DFT results

monoclinic Sc6C2O2N (C2/m, monoclinic) by r2SCAN → density 3.93 g/cm³, energy above competing phases 50 meV/atom, cohesive energy 6.45 eV/atom
Ca3Sc2Ge3O12 (Ia-3d) by r²SCAN, without spin-orbit coupling, over all directions → mean electron effective mass 0.48 m_e
tetragonal Ag2CuTaS4 (P-42m, tetragonal), (100) slab by r2SCAN → surface energy 0.36 J/m2
hexagonal Co3SnGe2 (P6/mmm, hexagonal) by a learned potential, harmonic, on a structure that the potential relaxed and DFT didn't → lowest optical phonon at Γ (negative if imaginary) by a learned potential 97 cm⁻¹, highest phonon at Γ without the LO shift by a learned potential 327 cm⁻¹, lowest phonon among the waves that double the cell (negative if imaginary) by a learned potential 78 cm⁻¹, most imaginary phonon (negative, or 0 if there is none) by a learned potential 0 cm⁻¹, top of the phonon spectrum by a learned potential 359 cm⁻¹, mean phonon frequency by a learned potential 189 cm⁻¹
rock-salt YP (Fm-3m, cubic) by r2SCAN → net magnetic moment 0.00 μB/atom
monoclinic MnGeO4 (P2/c, monoclinic), (110) slab by r2SCAN → ionization energy 7.55 eV
Cs3AlO3 (C2/m), (110) surface by r2SCAN → surface energy 0.25 J/m2
cubic K4ZnGa12P10 (I-43m, cubic) by HSE06 → calculated least direct gap 1.78 eV
tetragonal AlTaO4 (I41/a, tetragonal) by r2SCAN → formation energy -3.16 eV/atom
hexagonal LiSrP (P63/mmc, hexagonal) by r²SCAN+rVV10 → static dielectric constant 19.4
tetragonal Ti2O2Te (P42/nmc, tetragonal) by r²SCAN+U → bulk modulus 117 GPa
kagome-staircase Ni3V2O8 by r²SCAN+U → calculated least direct gap 2.93 eV; vs lab value: band gap = 2.35 eV (Kagome staircase, commensurate antiferromagnetic state, single crystal, 1.6 K, optical absorption)